How well do first-principles methods describe K2MnV4O12 (P21/c)?

### Volume
| source | value | notes |
|---|---|---|
| r2SCAN+U | 16.12 Å³/atom | calculated |
| lab | 16.13 Å³/atom | 293 K, diffraction |
| lab | 16.21 Å³/atom | diffraction |

### Density
| source | value | notes |
|---|---|---|
| r2SCAN+U | 2.87 g/cm³ | calculated |
| lab | 2.84 g/cm³ | ronneburgite, single crystal, directly measured |
| lab | 2.85 g/cm³ | ronneburgite, single crystal, calculated from X-ray cell |